Computed values

## La4InI5 (C2/m)
optB86b-vdW results
formation enthalpy: -1.18 eV/atom

## Bi2YbO4I (P4/mmm)
r2SCAN results
largest site-resolved magnetic moment: 0.90 μB
magnetization: 0.00 T
E(lowest non-FM order) − E(FM): -3 meV per magnetic atom
experiment: saturation moment per atom = 0.225 μB (tetragonal P4/mmm, powder, in a saturating field, 0.4 K, isothermal magnetization up to 70 kOe)

## Rh3Hf3Ge2Sb (P-62m)
r2SCAN results
magnetic moment: 0.00 μ_B/atom

## Pb3CeLi2 (P-3m1)
PBE results
magnetic moment: 0.00 μ_B/atom

## ordered Mn2Br3.5Cl1.5 (Cm)
r2SCAN+rVV10 results
atomic volume: 25.7 Å^3/atom

## Co2LiF6 (P4_2/mnm)
r2SCAN results
atomic volume: 10.7 Å^3/atom

## BaMgCo4O7 (Imm2)
r2SCAN+U results
formation enthalpy: -1.75 eV/atom

## NaAg2CuF6 (P21)
r2SCAN results
calculated Eg: 0.56 eV

## Pt3Eu2Li (R-3m)
r2SCAN results
magnetic moment: 2.35 μ_B/atom

## W2TlNaCs2O8 (P-3m1)
HSE06 results
formation enthalpy: -2.01 eV/atom

## RuK2O3 (Cmcm)
r2SCAN results
largest site-resolved magnetic moment: 0.93 μB
magnetization: 0.00 T
E(lowest non-FM order) − E(FM): -18 meV per magnetic atom

## PdYSb2 (P4/nmm), no spin
r2SCAN results
calculated Eg: 0.00 eV